DFT (PBEsol) gives Ti3VO8 (space group C2/m) (-0.75% biaxial strain in the (100) plane) a longest Ti bond length in the first coordination shell of 1.984 Å and a strain perpendicular to the (100) plane of 0.969 %.
MACE-MPA-0 (machine-learned potential) predicts that HfTi2MoSi4 (space group Pmm2) has a volume per atom of 15.4 Å³ per atom.
In the lab, unstrained GaN (P63mc) shows a highest zone-centre phonon of 692 cm⁻¹ (300 K, inelastic x-ray scattering). DFT-LDA predicts that GaN (on the lattice of AlN) (remark: without LO-TO splitting) has a highest-frequency Γ mode without LO–TO splitting of 777 cm^-1.
MACE-MPA-0 (machine-learned potential) gives Ag5In3Sb4 (space group Pmm2) (+1.6% biaxial strain in the (001) plane, other dimensions held) a ΔE vs. the undeformed cell of 3.218 meV per atom and a mean biaxial stress (tension positive) of 1.255 GPa.
SevenNet-0 (machine-learned potential) gives Sr2RuNbO6 (space group P4/mmm) a volume per atom of 13.2 Å³ per atom.
r2SCAN meta-GGA gives PbGe (space group F-43m) a DOS within ~0.2 eV of EF of 0.150 states/eV per atom.
MS2 gives Ir2B3 (space group C2/m) (+1.5% uniaxial strain along [001]) a DOS within ~0.2 eV of EF of 0.307 states/eV per atom.
DFT-LDA gives CoPdSi2 (space group P21) (on the lattice of CoNiSi2) a DOS within ~0.2 eV of EF of 0.349 states/eV per atom.
DFT (PBEsol) gives GeCO4 (space group Cc) a density of 3.721 g/cm³, an average distance from each atom to its closest neighbor of 1.448 Å, a cell parameter a of 7.976 Å, a b-axis lattice constant of 4.441 Å, a c of 8.166 Å and an interaxial angle β in the conventional cell of 113.5 deg.
DFT (PBE) gives WRuAl3 (space group I4mm) a volume per atom of 14.6 Å³ per atom.
PW91 predicts that MoCo2Al (space group Fm-3m) (remark: doubtful) has a volume per atom of 12.8 Å³ per atom.
vdW-DF gives AlNbO4 (space group P-4m2) (remark: doubtful) a harmonic average of the effective mass of holes over crystal directions of 1.816 m_0.
PET-MAD-S 1.6 (machine-learned potential) predicts that SnGe2Si3N8 (space group Pm) has a Debye temperature derived from elastic moduli of 631.8 K.
MACE-MPA-0 (machine-learned potential) predicts that Ge3Sb2Se3Te3 (space group C2/m) has an enthalpy of formation of -0.13 eV/atom.
MACE-MPA-0+D3(BJ) (machine-learned potential) predicts that Sn4GeSe10 (space group P-3m1) (+2.4% uniaxial strain along [1-100]) has a ΔE vs. the undeformed cell of 3.268 meV per atom and a uniaxial normal stress (compression negative) of 1.739 GPa.
In experiments on In (I4/mmm), the volume is 26.14 Å³/atom (diffraction). PET-OMat-S (machine-learned potential) predicts that In (space group Fm-3m) has a volume per atom of 27.5 Å³ per atom.
DFT (PBE) predicts that V3CrO8 (space group Immm) has a cell parameter a of 5.717 Å, a b-axis lattice constant of 6.445 Å, a c of 6.475 Å, a density of 4.633 g/cm³ and an average distance from each atom to its closest neighbor of 1.903 Å.
r2SCAN+D3(BJ)-ATM gives In7P6As (space group Cm) an enthalpy of formation of -0.37 eV/atom.
DFT (PBE) gives Se (space group Pmma) a DOS within ~0.2 eV of EF of 0.499 states/eV per atom.
DFT (PBE) predicts that monoclinic Nb6C5 (space group C2/m) (+2.4% uniaxial strain along [100], other dimensions held) has a DOS within ~0.4 eV of EF of 0.362 states/eV per atom, a ΔE vs. the undeformed cell of 8.643 meV per atom and a uniaxial normal stress (compression negative) of 9.616 GPa.
DFT (PBE) predicts that HfNbC2 (space group Fd-3m) has a density of 10.35 g/cm³, an average distance from each atom to its closest neighbor of 2.268 Å and a cell parameter a of 9.118 Å.
DFT (PBEsol) gives Cd6Mg2S3Se5 (space group R3m) a density of 6.063 g/cm³, an average distance from each atom to its closest neighbor of 2.737 Å, a cell parameter a of 3.885 Å, a c of 76.30 Å and a mean distance d_avg of the 6 nearest atoms from the Mg site of 2.694 Å.
DFT (PBEsol) gives omeiite (OsAs2) a bulk modulus of 186 GPa.
SevenNet-l3i5 (machine-learned potential) gives HfTi2C3 (space group C2/m) an enthalpy of formation of -0.90 eV/atom.
DFT (PBEsol) predicts that Sr2ZrTiO6 (space group I4/m) (+0.5% uniaxial strain along [001]) has a theoretical direct gap Eg,dir of 2.738 eV.
HSE06 hybrid DFT gives LaYAl2O6 (space group I-42m) (-1.6% uniaxial strain along [100]) a theoretical band gap of 5.09 eV.
rSCAN gives LaIrGe3 (space group I4mm) a DOS within ~0.2 eV of EF of 0.275 states/eV per atom.
GFN1-xTB (tight binding) gives CuPt-ordered Ga2PAs a volume per atom of 23.2 Å³ per atom.
In the lab, ZnTe (F-43m) shows a volume of 28.22 Å³/atom (diffraction). optB88-vdW gives ZnTe (space group P6422) a volume per atom of 27.3 Å³ per atom.
As measured, unstrained SiC (cubic, F-43m) has a smallest direct gap of 6.0 eV (300 K). PBEsol+D3(BJ) gives 2H-SiC (+1.5% biaxial strain in the (10-10) plane) a theoretical direct gap Eg,dir of 3.816 eV.
DFT-LDA gives Sc2GaAlO6 (space group Cm) (remark: doubtful) a harmonic average of the effective mass of holes over crystal directions of 1.761 m_0.
rigid-ion Morse (force field) predicts that Ni3MgO4 (space group Pm-3n) has a volume per atom of 11.0 Å³ per atom.